First-principles data

Pt3ZnO6 (space group Cmmm), +1.5% uniaxial strain along [100] by HSE06@PBE → theoretical minimum direct band gap 1.276 eV
In3GaN4 (space group Pm), under uniaxial strain of +1.6% in the [010] direction, other dimensions fixed by GGA-PBEsol → average distance from each atom to its closest neighbor 2.060 Å, shortest In–X distance (X in the first shell) 2.132 Å, distance from In to its farthest first-shell neighbor 2.209 Å
Heusler FeCo2Ge by GGA-PBEsol → mean magnitude of the group velocity on the Fermi surface 2.471 10⁵ m/s, largest single-site spin moment (m_max) 2.711 Bohr magnetons
alpha-quartz SiO2 (space group P3221), -0.5% biaxial strain in the (0001) plane by PET-MAD-S 1.6 (machine-learned potential) → atomic volume 13 Å^3/atom; vs measured: unstrained SiO2 (P3221): volume = 12.55 Å³/atom (diffraction)